Calculated properties

DFT (PBE) run on orthorhombic platinum monosilicide, biaxial ε_∥ = -1.5%, (001) plane finished: density of states N(E) averaged over approximately E_F ± 0.2 eV = 0.241 states/eV per atom
DFT-LDA run on PbGe3 (space group C2/m), on the lattice of SnGe3 finished: density of states N(E) averaged over approximately E_F ± 0.2 eV = 0.118 states/eV per atom
PBE+D3(BJ) run on trigonal Sn2SSe3 (space group P3m1), fixed W2SSe3 cell finished: density of states N(E) averaged over approximately E_F ± 0.2 eV = 0.515 states/eV per atom
DFT (PBEsol) run on SrRuO3 (space group I4/mcm) finished: density of states N(E) averaged over approximately E_F ± 0.2 eV = 0.541 states/eV per atom, near-E_F spin polarization = -18.87 %, largest atomic spin magnetic moment = 1.103 Bohr magnetons [experiment: SrRuO3 (Pnma): ordered moment 1.4 μB (for Ru, neutron powder diffraction)]
DFT (PBE) run on MgAgInSn (space group F-43m), on the lattice of MgAgHgSn finished: density of states N(E) averaged over approximately E_F ± 0.2 eV = 0.355 states/eV per atom, ⟨v_F⟩ = 8.922 10⁵ m/s
PW91 run on delafossite PdCoO2 (space group R-3m), uniaxial strain ε = -0.5% along [11-20] (remark: doubtful) finished: density of states N(E) averaged over approximately E_F ± 0.2 eV = 0.186 states/eV per atom
r2SCAN+D4 run on ThAu (space group Cmcm), -3% biaxial strain in the (001) plane finished: density of states N(E) averaged over approximately E_F ± 0.2 eV = 0.978 states/eV per atom, ⟨v_F⟩ = 3.506 10⁵ m/s
DFT (PBEsol) run on bcc Fe (space group Im-3m) finished: density of states N(E) averaged over approximately E_F ± 0.2 eV = 0.949 states/eV per atom, ⟨v_F⟩ = 4.139 10⁵ m/s, near-E_F spin polarization = 45.22 %, Voigt–Reuss–Hill shear modulus = 102.7 GPa, E_Hill = 267.6 GPa, elastic stiffness constant C11 = 328.8 GPa [experiment: shear modulus 82 GPa (polycrystal, electrolytic), Young's modulus 211 GPa (bcc), C11 230 GPa (α, single crystal, 298 K)]
revPBE run on bcc gold finished: density of states N(E) averaged over approximately E_F ± 0.2 eV = 0.279 states/eV per atom, ⟨v_F⟩ = 14.18 10⁵ m/s
DFT (PBEsol) run on TiNbSi2 (space group Immm) finished: density of states N(E) averaged over approximately E_F ± 0.2 eV = 0.489 states/eV per atom, ⟨v_F⟩ = 5.252 10⁵ m/s, Voigt–Reuss–Hill shear modulus = 69.84 GPa, E_Hill = 182.7 GPa, Poisson's ratio ν_H in the Hill approximation = 0.308, v_L (polycrystal) = 6.766 km s⁻¹
rSCAN run on PbNi3SnS2 (space group R-3m), +1.2% biaxial strain in the (0001) plane finished: density of states N(E) averaged over approximately E_F ± 0.2 eV = 0.493 states/eV per atom
MS2 run on MnP-type nickel monosilicide, under 6 GPa pressure finished: density of states N(E) averaged over approximately E_F ± 0.2 eV = 0.251 states/eV per atom
DFT (PBEsol) run on cubic Ga4Sb3N (space group P-43m) (remark: doubtful) finished: density of states N(E) averaged over approximately E_F ± 0.2 eV = 0.449 states/eV per atom
DFT-LDA run on Ca2TaZrO6 (space group P4/mmm), at 2.5 GPa finished: density of states N(E) averaged over approximately E_F ± 0.2 eV = 0.202 states/eV per atom
DFT (PBEsol) run on monoclinic AlSbP2Br2 (space group P2/m), under 4 GPa pressure finished: density of states N(E) averaged over approximately E_F ± 0.2 eV = 0.233 states/eV per atom
DFT (PBE) run on hexagonal LaNi3Pb2 (space group P6/mmm), under 1.5 GPa pressure finished: density of states N(E) averaged over approximately E_F ± 0.2 eV = 1.114 states/eV per atom
DFT (PBEsol) run on Zn3SiS (space group P3m1) finished: density of states N(E) averaged over approximately E_F ± 0.2 eV = 0.171 states/eV per atom
DFT-LDA run on cubic RuFeNiAl (space group F-43m), uniaxial strain ε = +1.6% along [111] finished: density of states N(E) averaged over approximately E_F ± 0.2 eV = 0.947 states/eV per atom, ⟨v_F⟩ = 2.169 10⁵ m/s, near-E_F spin polarization = -59.49 %, largest atomic spin magnetic moment = 2.828 Bohr magnetons
DFT (PBEsol) run on Li3TlTe3 (space group Pm-3m), +1% biaxial strain in the (111) plane, other dimensions held finished: density of states N(E) averaged over approximately E_F ± 0.2 eV = 0.457 states/eV per atom
r2SCAN meta-GGA run on cubic lutetium dihydride (LuH2) (space group Fm-3m), fixed LaH2 cell finished: density of states N(E) averaged over approximately E_F ± 0.2 eV = 0.242 states/eV per atom, ⟨v_F⟩ = 6.511 10⁵ m/s, Voigt–Reuss–Hill shear modulus = 22.61 GPa, E_Hill = 37.39 GPa, elastic stiffness constant C11 = 53.14 GPa, elastic stiffness constant C12 = -12.68 GPa
DFT (PBE) run on Sc5N4P (space group R-3m), +3% biaxial strain in the (11-20) plane finished: density of states N(E) averaged over approximately E_F ± 0.2 eV = 0.174 states/eV per atom, mean in-plane stress (negative in compression) = 8.940 GPa
DFT (PBEsol) run on IrRhNiAl3 (space group P3m1) finished: density of states N(E) averaged over approximately E_F ± 0.2 eV = 0.526 states/eV per atom, direction-averaged ω_p = 5.111 eV, ω_p (basal plane) = 5.186 eV, Drude plasma frequency for light polarized along c = 4.959 eV, directionally averaged resistivity–mean free path product = 11.61 10⁻¹⁶ Ω m², bulk resistivity × MFP, basal plane = 11.28 10⁻¹⁶ Ω m²
r2SCAN+SOC run on hexagonal Zn6GaSb (space group P-6m2) finished: density of states N(E) averaged over approximately E_F ± 0.2 eV = 0.349 states/eV per atom
DFT (PBE) run on tetragonal YPdTlO4 (space group I4mm) (remark: doubtful) finished: density of states N(E) averaged over approximately E_F ± 0.2 eV = 0.104 states/eV per atom
r2SCAN meta-GGA run on trigonal AlBP2 (space group P-3m1), under 6 GPa pressure finished: density of states N(E) averaged over approximately E_F ± 0.2 eV = 0.268 states/eV per atom
DFT-LDA run on tetragonal Li5TiNAs2 (space group P4/mmm) (remark: doubtful: the k-mesh, or the interpolation on it, may be too coarse) finished: density of states N(E) averaged over approximately E_F ± 0.2 eV = 0.137 states/eV per atom
WC run on tetragonal TaMoN (space group P4/nmm), uniaxial strain ε = +1.6% along [100] finished: density of states N(E) averaged over approximately E_F ± 0.2 eV = 0.266 states/eV per atom
PW91 run on tetragonal TaNiAl2 (space group I4/mmm) finished: density of states N(E) averaged over approximately E_F ± 0.2 eV = 0.823 states/eV per atom, ⟨v_F⟩ = 2.668 10⁵ m/s
DFT (PBEsol) run on monoclinic Ni3Sn2Bi2 (space group C2/m), biaxial ε_∥ = +4.5%, (001) plane (remark: doubtful: the cell's symmetry or starting geometry may have kept it from a lower structure) finished: density of states N(E) averaged over approximately E_F ± 0.2 eV = 0.526 states/eV per atom, strain energy per atom = 29.56 meV/atom, mean in-plane stress (negative in compression) = 5.230 GPa
rVV10 run on tetragonal V4Ag5 (space group I4/mmm), fixed V4Zn5 cell finished: density of states N(E) averaged over approximately E_F ± 0.2 eV = 0.730 states/eV per atom
optB88-vdW run on orthorhombic NbTiSiGe (space group Pmmm) finished: density of states N(E) averaged over approximately E_F ± 0.2 eV = 0.605 states/eV per atom, ⟨v_F⟩ = 4.697 10⁵ m/s
LAK run on hexagonal FeCo2Pt (space group P-6m2), fixed FeCo2Ni cell finished: density of states N(E) averaged over approximately E_F ± 0.2 eV = 0.534 states/eV per atom, ⟨v_F⟩ = 4.526 10⁵ m/s, near-E_F spin polarization = -57.69 %, largest atomic spin magnetic moment = 2.729 Bohr magnetons